| crystal | space group | case | observed | method | result |
|---|---|---|---|---|---|
| Sr$_2$CuWO$_6$ | #225 | - | - | DFT-PBE | length of lattice vector a 7.997 Å; crystal density 6.735 g/cc; mean nearest-neighbor separation 2.123 Å |
| KSrZrNbO$_6$ | #129 | +1.5% biaxial strain parallel to (001) | - | DFT (r2SCAN) | length of lattice vector a 5.860 Å; unit cell dimension c 8.113 Å; crystal density 4.851 g/cc; mean nearest-neighbor separation 2.189 Å; shortest K–X distance (X in the first shell) 2.894 Å; first-shell K bond distance (max.) 2.932 Å |
| Ba$_2$OTe | #166 | - | - | DFT-PBE | length of lattice vector a 4.383 Å; unit cell dimension c 22.49 Å; crystal density 5.568 g/cc; mean nearest-neighbor separation 3.048 Å; shortest Te–X distance (X in the first shell) 3.400 Å; first-shell Te bond distance (max.) 3.400 Å |
| β-Nb2N | P-31m | -2.4% biaxial strain in the (0001) plane | unstrained Nb2N (P-31m): a = 5.267, c = 4.987 Å; unstrained Nb2N (hexagonal, P63/mmc): density = 8.31 g/cm³ (theoretical (X-ray) density) | DFT-PBEsol | length of lattice vector a 5.136 Å; unit cell dimension c 5.055 Å; crystal density 8.619 g/cc; mean nearest-neighbor separation 2.127 Å; shortest N–X distance (X in the first shell) 2.125 Å; first-shell N bond distance (max.) 2.132 Å |
| 6H-ZnS | #186 | under uniaxial strain of -1.5% in the [0001] direction | unstrained ZnS (6H, P63mc): a = 3.821, c = 18.73 Å, density = 4.099 g/cm³ | DFT-PBE | length of lattice vector a 3.862 Å; unit cell dimension c 18.59 Å; crystal density 4.043 g/cc; mean nearest-neighbor separation 2.343 Å; shortest S–X distance (X in the first shell) 2.342 Å; first-shell S bond distance (max.) 2.355 Å |
| Sb$_4$Se$_3$Te$_3$ | #10 | - | - | PBE+D3(BJ) | length of lattice vector a 7.184 Å; b lattice parameter 4.152 Å; unit cell dimension c 9.947 Å; crystal density 6.365 g/cc; mean nearest-neighbor separation 2.900 Å; β angle of the conventional unit cell 103.3 deg |
| Nb$_2$CN | #166 | under uniaxial strain of +1.6% in the [0001] direction | - | DFT-PBE | length of lattice vector a 3.142 Å; unit cell dimension c 15.75 Å; crystal density 7.838 g/cc; mean nearest-neighbor separation 2.210 Å; shortest Nb–X distance (X in the first shell) 2.181 Å; first-shell Nb bond distance (max.) 2.300 Å |
| rock-salt CaSe | Fm-3m | - | a = 5.91 Å (rocksalt), density = 3.82 g/cm³ | DFT-PBE | length of lattice vector a 5.963 Å; crystal density 3.729 g/cc; mean nearest-neighbor separation 2.982 Å; shortest Se–X distance (X in the first shell) 2.982 Å; first-shell Se bond distance (max.) 2.982 Å |
| B6N5P | R32 | at 1 GPa | - | rev-vdW-DF2 | length of lattice vector a 4.568 Å; unit cell dimension c 19.90 Å; crystal density 2.298 g/cc; mean nearest-neighbor separation 1.500 Å; shortest B–X distance (X in the first shell) 1.423 Å; first-shell B bond distance (max.) 1.524 Å |
| MgDy$_4$Mn | #216 | - | - | DFT-PBE | length of lattice vector a 13.72 Å |
| Ru$_3$Ir | #164 | +1% biaxial strain parallel to (11-20) | - | DFT (r2SCAN) | length of lattice vector a 2.731 Å; unit cell dimension c 17.40 Å; crystal density 14.76 g/cc; mean nearest-neighbor separation 2.658 Å; shortest Ir–X distance (X in the first shell) 2.690 Å; first-shell Ir bond distance (max.) 2.789 Å |
| Ga$_2$AlAs$_3$ | #44 | +3% biaxial strain parallel to (001) | - | DFT-PBEsol | length of lattice vector a 4.149 Å; b lattice parameter 12.43 Å; unit cell dimension c 5.511 Å; crystal density 4.571 g/cc; mean nearest-neighbor separation 2.485 Å; shortest Al–X distance (X in the first shell) 2.482 Å |